We ran mBEEF on Ni2AgCu6Sn3 (space group No. 44) (at 20 GPa) and found that its density of electronic states g(E) within roughly 0.4 eV on either side of the Fermi level is 0.336 states/eV per atom.

When HfSiO4 (space group No. 65) is calculated with QSGW, the calculated minimum direct band gap is 5.048 eV.

We ran DFT-r2SCAN on ordered Ga0.5Al1.5NAs (space group No. 8) (-0.5% (010) biaxial strain) and found that its maximum first-shell N–neighbour separation r_max is 2.046 Å and its out-of-plane strain ε_⊥ for the (010) orientation is 0.315 %.

We ran DFT-HSE06 on Zr2WGe2 (space group No. 127) and found that its wavenumber of the lowest-lying optical phonon at the Brillouin zone centre (negative if imaginary) is 36.27 1/cm.

We ran DFT-r2SCAN on Cd4S2SeTe (space group R3m) and found that its volumetric mass density is 6.523 g/cm^3, its average nearest-neighbor distance is 2.810 Å, its lattice parameter a is 4.004 Å, its unit-cell parameter c is 39.62 Å and its mean Cd-site bond distance (CN = 6) is 2.843 Å.

When CTe2 (space group No. 60) is calculated with r2SCAN+D3(BJ) (remark: without LO-TO splitting), the highest Γ-point phonon frequency is 1132 1/cm.

When CaNiSn (space group No. 129) (-1% uniaxial deformation along [001]) is calculated with HLE17, the density of electronic states g(E) within roughly 0.2 eV on either side of the Fermi level is 0.732 states/eV per atom.

When Nb5Sn (space group No. 65) is calculated with PET-MAD-S 1.6 (machine-learned potential), the wavenumber of the lowest-lying optical phonon at the Brillouin zone centre (negative if imaginary) is 84.88 1/cm.

When Fe2In3 (space group P-3m1) (+2% biaxial strain in the (0001) plane) is calculated with WC, the net spin moment is 0.9 μB per atom.

When C8H10P2 (space group No. 14) (at 4 GPa) is calculated with r2SCAN+D3(BJ), the maximum first-shell H–neighbour separation r_max is 1.101 Å and the relative volume change is -21.47 %.

When YLuSi2O7 (space group No. 5) is calculated with BLYP, the calculated minimum direct band gap is 4.933 eV.

We ran GAM on AgIn6Sn (space group No. 123) (remark: doubtful) and found that its density of electronic states g(E) within roughly 0.2 eV on either side of the Fermi level is 0.474 states/eV per atom.

When KTaO3 (space group Pm-3m) (+2.25% shear strain between [110] and [001]) is calculated with DFT (LDA), the energy relative to the unstrained structure is 1.980 meV/atom and the shear stress σ_s is 2.305 GPa.

When La4Pd3Li (space group Pmm2) is calculated with PET-OMAD-S (machine-learned potential), the volume is 25 Å^3/atom.

We ran DFT-PBEsol on CrPt4Au3 (space group I4/mmm) and found that its formation energy from the elements is 0.0 eV per atom.

When GeBr3 (space group No. 148) (at the lattice parameters of SiBr3) is calculated with HSE06+D3, the calculated band gap E_g is 3.9 eV.

When BaSrMgS2I2 (space group No. 65) is calculated with MVS (remark: doubtful), the hole effective mass (harmonic mean over directions) is 0.827 m_0.

When Fe3Co2PdNi6 (space group Pm) is calculated with WC, the net spin moment is 1.2 μB per atom.

We ran r2SCAN+rVV10 on Sb2SSe2 (space group No. 12) (at 0.5 GPa) and found that its effective mass of electrons is 0.19 m_0.

We ran DFT-PBEsol on CmPt2 (space group Fd-3m) (-0.5% uniaxial strain along [111]) (remark: doubtful) and found that its spin polarization near the Fermi level is -6.05 %.

We ran DFT-HSE06 on PdGe (space group No. 216) and found that its density of electronic states g(E) within roughly 0.2 eV on either side of the Fermi level is 0.398 states/eV per atom, its mean Fermi speed is 10.86 10⁵ m/s and its energy relative to the Pnma phase is 559.1 meV/atom.

We ran PET-MAD-S 1.6 (machine-learned potential) on stannite Cu2HgSiTe4 (-1% uniaxial deformation along [100]) and found that its energy relative to the unstrained structure is 0.349 meV/atom and its uniaxial tensile stress (negative in compression) is -0.382 GPa.

When thortveitite-type In2Si2O7 (+2% strain along [001], no Poisson relaxation) is calculated with DFT (LDA), the calculated band gap E_g is 2.7 eV.

When AgGaTe2 (space group No. 46) is calculated with DFT-r2SCAN, the ΔE relative to the P-4m2 configuration is 39.68 meV/atom.

When Ba2Cu4Sn3Bi (space group P-4m2) (-1% biaxial strain in the (100) plane) is calculated with DFT-r2SCAN, the unit-cell parameter c is 10.77 Å, the volumetric mass density is 7.623 g/cm^3, the average nearest-neighbor distance is 2.837 Å, the distance from barium to the closest atom in its first coordination shell is 3.461 Å, the maximum first-shell Ba–neighbour separation r_max is 3.837 Å and the out-of-plane strain ε_⊥ for the (100) orientation is 0.934 %.

When ZrGe2 (space group P6222) is calculated with rSCAN, the formation energy from the elements is -0.5 eV per atom.

When Sc6AsP2Sb3 (space group No. 12) (-1.5% (010) biaxial strain) is calculated with DFT-r2SCAN, the maximum first-shell P–neighbour separation r_max is 2.696 Å and the out-of-plane strain ε_⊥ for the (010) orientation is 1.159 %.

When MgZrNi4 (space group No. 216) is calculated with DFT-HSE06, the density of electronic states g(E) within roughly 0.2 eV on either side of the Fermi level is 0.420 states/eV per atom, the Voigt–Reuss–Hill shear modulus is 69.95 GPa, the modulus of elasticity (Hill average) is 183.4 GPa, the elastic constant C11 is 230.4 GPa, the elastic constant C12 is 127.0 GPa and the elastic constant C44 is 85.66 GPa.

When MgSc2SiN4 (space group No. 121) is calculated with RPA@r2SCAN, the formation energy from the elements is -1.4 eV per atom.

When MgCd2Te3 (space group No. 9) (+0.5% uniaxial deformation along [010]) is calculated with DFT-PBEsol, the hole effective mass (harmonic mean over directions) is 0.239 m_0, the energy relative to the unstrained structure is 0.077 meV/atom and the uniaxial tensile stress (negative in compression) is 0.187 GPa.

When BaPdS2 (space group No. 63) (-1% (001) biaxial strain) is calculated with DFT (LDA), the effective mass of electrons is 0.56 m_0.

When rock-salt YAs (space group No. 225) is calculated with MACE-MPA-0 (machine-learned potential), the volume is 25 Å^3/atom. In experiments on it, the volume is 24.21 Å³/atom (diffraction).